HfO2 (space group Pca2_1)
functional: r2SCAN
mean atomic volume: 11 Å³/atom
measured: HfO2 (P21/c): volume 11.53 Å³/atom (diffraction)

Mn4FeSb5 (space group Cmcm)
functional: PBE
mean atomic volume: 19 Å³/atom

Ag2SnTe3 (space group Imm2)
functional: HSE06
mean atomic volume: 34 Å³/atom

KClO4 (space group F-43m)
functional: PBE
mean atomic volume: 19 Å³/atom
measured: volume 17.37 Å³/atom (diffraction)

Ta2N3 (space group P-3m1)
functional: r2SCAN+rVV10
mean atomic volume: 12 Å³/atom

Lu3Hf3TaO13 (space group R3)
functional: r2SCANh
mean atomic volume: 12 Å³/atom

EuPdSb (space group Pnma)
functional: PBE
mean atomic volume: 24 Å³/atom

TlOCl (space group R-3m)
functional: r2SCAN+rVV10
mean atomic volume: 19 Å³/atom